With DFT-r2SCAN, we obtain for W substituting for Ti (site 4 of 5) in Ti5VC2N4 (space group Cm) (1 in 15) an a of 9.958 angstrom, a unit cell dimension b of 3.006 angstrom, a cell parameter along the c axis of 8.475 angstrom, a mean distance between the dopant and its 6 nearest neighbours of 2.129 angstrom and a relative change in mean atomic volume of 0.338 %.
Calculations on a film with its surfaces parallel to the (110) planes of Nb3Au2 (thickness: approx. 10 Å) with DFT-PBEsol yield an a of 4.771 angstrom, a unit cell dimension b of 15.16 angstrom, a mean NN distance of 2.746 angstrom and a thickness d from the bottommost to the topmost atom of 7.267 angstrom.
Calculations on BaRh4Si4 (space group #87) with DFT-r2SCAN yield an a of 8.726 angstrom and a cell parameter along the c axis of 4.118 angstrom.
With DFT-r2SCAN, we obtain for H substituting for O (next to 2 Zr) in Ruddlesden-Popper Ba2ZrO4 (space group I4/mmm) (1 in 20) an a of 4.208 angstrom, a cell parameter along the c axis of 13.42 angstrom, a mean distance between the dopant and its 2 nearest neighbours of 2.155 angstrom and a relative change in mean atomic volume of 0.185 %.
With DFT-r2SCAN, we obtain for a K substitutional on Cs (K_Cs) in Cs2MoCl4Br2 (space group #139) (1/8 substitution) an a of 7.377 angstrom, a cell parameter along the c axis of 10.73 angstrom, a mean distance between the dopant and its 12 nearest neighbours of 3.668 angstrom and a relative change in mean atomic volume of -1.423 %.
With DFT-PBEsol, we obtain for Cr2Co2C (space group #12) an a of 4.569 angstrom, a unit cell dimension b of 2.643 angstrom, a cell parameter along the c axis of 8.338 angstrom, a crystallographic density Dx of 7.848 g cm⁻³, a mean NN distance of 2.134 angstrom and an average distance between Co and its 12 nearest neighbours of 2.554 angstrom.
With DFT-r2SCAN, we obtain for a Mn substitutional on Pt (Mn_Pt) in PtTe (space group #194) (1/16 substitution) an a of 4.252 angstrom, a cell parameter along the c axis of 5.620 angstrom, a mean distance between the dopant and its 8 nearest neighbours of 2.854 angstrom and a relative change in mean atomic volume of 0.602 %.
With DFT-PBEsol, we obtain for BiAuF6 (space group #71) an a of 6.103 angstrom, a unit cell dimension b of 6.101 angstrom, a cell parameter along the c axis of 8.645 angstrom, a crystallographic density Dx of 5.364 g cm⁻³, a mean NN distance of 2.134 angstrom and an average distance between Bi and its 6 nearest neighbours of 2.190 angstrom.
Calculations on gamma-WO3 with DFT-r2SCAN yield an a of 7.621 angstrom, a unit cell dimension b of 7.396 angstrom, a cell parameter along the c axis of 10.69 angstrom and a cell angle beta (conventional cell) of 134.4 °. Measurements on WO3 (P21/c) find a = 7.297, b = 7.528, c = 7.68 Å (monoclinic, powder, P21/n setting, XRD Rietveld refinement, on the paper's own axes).
Calculations on LaNi2Al5 (space group #71) with DFT-r2SCAN yield an a of 4.013 angstrom, a unit cell dimension b of 7.012 angstrom, a cell parameter along the c axis of 9.664 angstrom, a crystallographic density Dx of 4.778 g cm⁻³, a mean NN distance of 2.459 angstrom and a min. internuclear distance of 2.271 angstrom.
With DFT-r2SCAN, we obtain for Nb substituting for Mo (site 2 of 4) in W3Mo5 (space group P4mm) (1 in 20) an a of 4.472 angstrom, a cell parameter along the c axis of 6.325 angstrom, a mean distance between the dopant and its 8 nearest neighbours of 2.756 angstrom and a relative change in mean atomic volume of 0.386 %.
Calculations on V3Zn3Al (space group #176) with DFT-r2SCAN yield an a of 7.117 angstrom, a cell parameter along the c axis of 4.382 angstrom, a crystallographic density Dx of 6.495 g cm⁻³, a mean NN distance of 2.647 angstrom and a min. internuclear distance of 2.610 angstrom.
Calculations on a Mn substitutional on Cu (Mn_Cu) in CuAl7 (space group #123) (1/8 substitution) with DFT-r2SCAN yield an a of 3.961 angstrom, a cell parameter along the c axis of 7.801 angstrom, a mean distance between the dopant and its 12 nearest neighbours of 2.757 angstrom and a relative change in mean atomic volume of 0.119 %.
Calculations on As substituting for S in Cd2HgS2Se (space group I-4m2) (1 in 10) with DFT-r2SCAN yield an a of 4.252 angstrom, a cell parameter along the c axis of 17.89 angstrom, a mean distance between the dopant and its 4 nearest neighbours of 2.569 angstrom and a relative change in mean atomic volume of 0.571 %.
Calculations on a Te substitutional on Cl (Te_Cl) in Ba3SiCl2 (space group #71) (1/10 substitution) with DFT-r2SCAN yield an a of 4.802 angstrom, a unit cell dimension b of 6.575 angstrom, a cell parameter along the c axis of 14.14 angstrom, a mean distance between the dopant and its 6 nearest neighbours of 3.418 angstrom and a relative change in mean atomic volume of 1.905 %.
Calculations on a Eu substitutional on Sr (Eu_Sr) in SrBiAs (space group #15) (1/10 substitution) with DFT-PBEsol yield an a of 4.495 angstrom, a unit cell dimension b of 17.90 angstrom, a cell parameter along the c axis of 4.332 angstrom, a mean distance between the dopant and its 10 nearest neighbours of 3.334 angstrom and a relative change in mean atomic volume of -0.884 %.